First-principles data

DFT-PBEsol run on YPd4Ag (F-43m) finished: calculated band gap = 0.00 eV
r2SCAN0 run on triclinic BeCu2SnSeS3 (P1) finished: calculated band gap = 2.59 eV
DFT (r2SCAN) run on trigonal Hf2SnPtSe8 (P3m1), keeping the Hf2SnPtS8 lattice finished: calculated band gap = 0.00 eV
hybrid DFT (HSE06) run on rhombohedral NiCoO2 (R-3m), ε_biax = +3.6% in the (0001) plane finished: calculated band gap = 0.00 eV
DFT (r2SCAN) run on BaCdCu2Zn (F222) finished: calculated band gap = 0.00 eV
SCAN+rVV10 run on monoclinic AgSbS (C2/m) finished: calculated band gap = 0.00 eV
hybrid DFT (HSE06) run on LaNi3Ag2 (Cmmm), on the lattice of LaNi3Cu2 finished: calculated band gap = 0.00 eV
rVV10 run on orthorhombic HGaO2 (Cmc21) finished: calculated band gap = 2.68 eV; vs observed: HGaO2 (α, orthorhombic, Pnma): optical gap 5.27 eV (direct allowed, sol-gel film on quartz annealed at 300 C, UV-VIS absorption)
HSEsol run on orthorhombic ordered RbI0.5Cl0.5 (Amm2) finished: calculated band gap = 4.85 eV
DFT-PBEsol run on orthorhombic ordered KAuSe0.5S0.5 (Pmc21) finished: calculated band gap = 1.94 eV
hybrid DFT (HSE06) run on tetragonal ordered Mg0.25Zn0.75O (I-42m), under uniaxial strain of +0.5% in the [100] direction finished: calculated band gap = 3.04 eV; vs observed: Mg0.25Zn0.75O (alloy, P63mc): band gap 3.83 eV (film, optical absorption)
hybrid DFT (HSE06) run on tetragonal ordered Mg0.5Zn0.5O (I41/amd), P = 5 GPa finished: calculated band gap = 3.87 eV; vs observed: Mg0.5Zn0.5O (alloy, P63mc): band gap 4.5 eV (film)
HSEsol run on monoclinic AgGaSe2O8 (C2/m), ε_biax = -2% in the (001) plane finished: calculated band gap = 3.36 eV
PBE0-1/3 run on monoclinic LiO (C2/m), -3.6% [010] uniaxial strain, lateral dimensions fixed finished: calculated band gap = 6.64 eV; vs observed: unstrained LiO (P63/mmc): optical gap 3.0 eV (powder, 295 K, UV/Vis diffuse reflectance)
r2SCAN50 run on tetragonal B5N2P2As (I-4m2), under uniaxial strain of -1% in the [001] direction finished: calculated band gap = 3.45 eV
PBE0 run on orthorhombic B2NP (Pmn21), P = 12 GPa finished: calculated band gap = 1.75 eV
HSE06+D3(BJ) run on trigonal ordered Hf0.8Ti0.2S1.2Se0.8 (P3m1), under uniaxial strain of -0.5% in the [1-100] direction finished: calculated band gap = 0.81 eV
vdW-DF-cx run on orthorhombic Cs2KNaOI2 (Immm), (001) plane strained biaxially by +2.4%, remaining dimensions unchanged finished: calculated band gap = 1.53 eV
hybrid DFT (HSE06) run on hexagonal Li2AgAs (P63/mmc) finished: calculated band gap = 0.00 eV
hybrid DFT (HSE06) run on tetragonal Ti2NiAl8 (P4/mmm), keeping the Zr2NiAl8 lattice finished: calculated band gap = 0.00 eV
B3PW91 run on rhombohedral BaTiF6 (R-3m), under uniaxial strain of -1.2% in the [11-20] direction finished: calculated band gap = 6.84 eV
hybrid DFT (HSE06) run on cubic Be3HgTe4 (P-43m), ε_biax = +3% in the (110) plane finished: calculated band gap = 1.59 eV
hybrid DFT (HSE06) run on cubic NbMn4Pb (F-43m) finished: calculated band gap = 0.00 eV
hybrid DFT (HSE06) run on rhombohedral Ta2Mn3Be (R-3m) finished: calculated band gap = 0.00 eV